PBEsol+D3(BJ) predicts that a neutral As-on-Al antisite (site 5 of 6) in Al6PAs5 (Pm) (24-atom cell) has a total spin moment ms of the cell of 0.000 μ_B and a maximum atom-resolved spin moment of 0.002 μ_B.

DFT (LDA) gives the calcium magnesium silicide CaMgSi (F-43m, cubic) a Debye temperature from elastic wave velocities of 450.2 K.

DFT-PBEsol gives Al4SnSiO10 (Amm2, orthorhombic) a mass density of 4.241 g/cm^3, an average nearest-neighbor distance of 1.831 Å, a lattice constant a of 9.647 Å, a b-axis lattice constant of 3.582 Å, a c lattice constant of 9.399 Å and an average bond length from Si to its 6 closest atoms of 1.823 Å.

HSE06@PBE predicts that scheelite-type PbWO4 (001) (I4_1/a, tetragonal) (6.1 Å film) has a calculated smallest valence-to-conduction band gap at the same k-point of 4.981 eV. In experiments on bulk PbWO4 (I41/a), the optical gap is 4.2 eV (room-temperature reflectance maximum).